Computed values

1. InGa5PAs5 [Pm, monoclinic], neutral Ga vacancy defect (site 2 of 5), 24 atoms per supercell: DFT-PBEsol computed widest gap near the Fermi level 0.327 eV, computed gap between filled and empty levels 0.000 eV
2. BiSb3S6 [P2_1/m, monoclinic], As-on-Sb substitution (site 1 of 3), 5.56% As-doped: r²SCAN+SOC computed widest gap near the Fermi level 0.962 eV, computed gap between filled and empty levels 0.962 eV
3. Li2InGaS4 [I-4, tetragonal]: LMBJ computed widest gap near the Fermi level 3.874 eV, computed gap between filled and empty levels 3.874 eV
4. In2Ga2Se3Te, neutral Se vacancy defect (site 3 of 3) in a sheet, 32 atoms per supercell: WC computed widest gap near the Fermi level 1.014 eV, computed gap between filled and empty levels 1.014 eV
5. manganous carbonate [P2/c, monoclinic], neutral Mn vacancy defect, 40 atoms per supercell: LC-ωPBE (remark: not the ground state; doubtful) computed widest gap near the Fermi level 5.165 eV
6. Ba3NiO4 [R-3c, rhombohedral], Si-on-O substitution (next to 1 Ni), 12.5% Si-doped: DFT-HSE06 computed widest gap near the Fermi level 0.986 eV, computed gap between filled and empty levels 0.986 eV, net spin moment of the cell 4 μB, largest spin moment on one atom 1.530 μB
7. Mg3Cd3Se5Te [P3m1, trigonal]: r²SCANh computed widest gap near the Fermi level 1.514 eV, computed gap between filled and empty levels 1.514 eV
8. YZnGeN3 [Cc], neutral Zn vacancy, 36-atom cell: DD-r²SCANH (remark: doubtful) computed widest gap near the Fermi level 2.017 eV
9. Ba2LaTaO6 [R-3]: DD-PBE0 computed widest gap near the Fermi level 5.767 eV, computed gap between filled and empty levels 5.767 eV
10. KLi2LuSb2 [P-3m1, trigonal], Na-on-Li substitution, 1/18 substitution: DFT-HSE06 computed widest gap near the Fermi level 1.081 eV, computed gap between filled and empty levels 1.081 eV
11. spinel Sc2ZnO4, Cu-on-Zn substitution, 1/4 substitution: DFT-PBEsol computed widest gap near the Fermi level 2.373 eV, computed gap between filled and empty levels 0.000 eV
12. WO3 [P4/nmm]: DFT (LDA) computed widest gap near the Fermi level 0.488 eV, computed gap between filled and empty levels 0.488 eV; vs observed: WO3 (phase not stated): band gap 2.8 eV (orthorhombic)
13. InGa4Al2P7 [R3m], neutral In-on-P antisite (site 3 of 7), 42-atom cell: r²SCAN+D4 computed widest gap near the Fermi level 0.790 eV, computed gap between filled and empty levels 0.000 eV
14. indium mononitride [F-43m, cubic], P-on-N substitution, 1/16 substitution: DFT-HSE06 computed widest gap near the Fermi level 0.370 eV, computed gap between filled and empty levels 0.370 eV; vs observed: undoped InN (zincblende, F-43m): band gap 0.61 eV (direct)
15. chalcopyrite-type zinc silicon diphosphide, Pt-on-Zn substitution, 12.5% Pt-doped: DFT-HSE06 computed widest gap near the Fermi level 1.154 eV, computed gap between filled and empty levels 0.000 eV; vs observed: undoped ZnSiP2 (I-42d): band gap 2.07 eV (experimental pseudodirect gap quoted from Landolt-Börnstein)
16. barium dioxide [Cmce, orthorhombic], S-on-O substitution (site 1 of 2), 1/16 substitution: r²SCAN+D3(BJ) computed widest gap near the Fermi level 3.036 eV, computed gap between filled and empty levels 3.036 eV